Calculated properties

Crystal  Symmetry  System  lab value  Theory  Remark  Result
trigonal PdAgCuIn  P3m1, #156  -  -  PET-OMat-S (machine-learned potential)  -  formation energy 0.0 eV per atom
trigonal ordered Si0.5Ge0.5 (11-20)  P3m1, #156  4.0 Å film, hydrogen-capped  -  DFT (PBE)  -  electron affinity 2.9 eV
cubic BaHg  Pm-3m, #221  aluminum replacing mercury (Al_Hg), 1 in 16  -  DFT (PBE)  -  lattice constant a 4.206 Å; mean distance from the doped site to its 8 nearest neighbours 3.617 Å; change in volume per atom -0.244 %
monoclinic ordered Sc0.6Ga0.4N (100)  C2/m, #12  9.0 Å film  -  DFT (PBEsol)  -  theoretical smallest direct gap 0.930 eV
alpha-titanium (0001)  P63/mmc, #194  4.6 Å film  -  DFT (PBEsol)  -  mean distance to the nearest neighbour 2.626 Å; distance between the film's outermost nuclei 2.022 Å; shortest distance between two atoms 2.626 Å
hexagonal ordered AlTe0.5Se0.5  P63mc, #186  phosphorus replacing selenium (P_Se), 1 in 8  -  rev-vdW-DF2  doubtful: the moment doesn't fit the electron count, so bands are partly filled on this k-mesh  net spin moment of the cell 0.556 μB; largest spin moment on one atom 0.056 μB
Mg4ZnO5  R-3m  neutral Zn vacancy, 40-atom cell  -  DFT-LDA  -  net spin moment of the cell 1.981 μB; largest spin moment on one atom 0.233 μB
WSn2  P6222  -  -  HSEsol  -  theoretical smallest direct gap 0.796 eV
trigonal ordered Cd0.5Hg0.5Se  P3m1, #156  -  -  DFT (PBEsol)  -  volume 29 Å³ per atom
orthorhombic Sn3ZnO4  Pmm2, #25  fluorine replacing oxygen (F_O) (next to 2 Zn), 1 in 16  -  DFT-LDA  doubtful  net spin moment of the cell 0.362 μB; largest spin moment on one atom 0.062 μB
monoclinic Mg4ZnCdO6  Pm, #6  -  -  RPBE  -  volume 11 Å³ per atom
trigonal CoAl2  P-3m1, #164  -  -  MEAM (force field)  doubtful: it relaxed to a cell whose proportions differ from the given one's by over 8%  bulk modulus 123 GPa
BiAuO3  Ama2  (010) surface, 13.2 Å film  -  DFT (PBEsol)  -  electron affinity 4.6 eV
monoclinic FeNi4  C2/m, #12  -  -  MACE-MPA-0 (machine-learned potential)  without LO-TO splitting  highest zone-center phonon 252 cm⁻¹
orthorhombic Ta2WMo2 (010)  Fmmm, #69  9.1 Å film  -  DFT (PBEsol)  -  surface energy 3.0 J/m²
trigonal GaAl2PAs2  P3m1, #156  sulfur replacing arsenic (S_As) (next to 4 Al), 1 in 8  -  rSCAN  -  theoretical widest gap near the Fermi level 1.586 eV; theoretical gap between filled and empty levels 0.000 eV
trigonal HfSnSSe3  P3m1, #156  antimony replacing selenium (Sb_Se) (site 1 of 3), 1 in 12  -  MACE-MPA-0+D3(BJ) (machine-learned potential)  -  substitution energy 2.2 eV
rhombohedral Ca2Mg3In  R-3m, #166  -  -  DFT (PBEsol)  -  lattice constant a 6.050 Å; lattice constant c 15.09 Å
W4Mo  R-3m  (0001) surface, 18.2 Å film  -  DFT (PBEsol)  -  work function 4.2 eV
delafossite AgRhO2 (11-20)  -  9.3 Å film  -  HSE06 hybrid DFT  -  electron affinity 4.1 eV
tetragonal ordered Mg0.25Zn0.75O  P-4m2, #115  nitrogen replacing oxygen (N_O) (next to 4 Zn), 1 in 16  Mg0.25Zn0.75O (alloy, wurtzite, P63mc): band gap = 3.8 eV (film, 300 K, optical absorption)  revPBE+D3(BJ)  doubtful  theoretical widest gap near the Fermi level 1.100 eV
orthorhombic SnS (tin(II) sulfide)  Pnma, #62  (010) surface, 6.0 Å film  -  PET-OMat-S (machine-learned potential)  -  surface energy 0.4 J/m²
tetragonal NiCuAl2 (110)  P4/mmm, #123  4.1 Å film  -  DFT (PBEsol)  -  mean distance to the nearest neighbour 2.462 Å; distance between the film's outermost nuclei 2.141 Å; shortest distance between two atoms 2.432 Å
trigonal V2NbB3  P-3m1, #164  -  -  DFT (PBE)  -  density 5.899 g/cm³; mean distance to the nearest neighbour 2.181 Å; lattice constant a 3.126 Å; lattice constant c 7.557 Å; mean distance from B to its 6 nearest neighbours 2.202 Å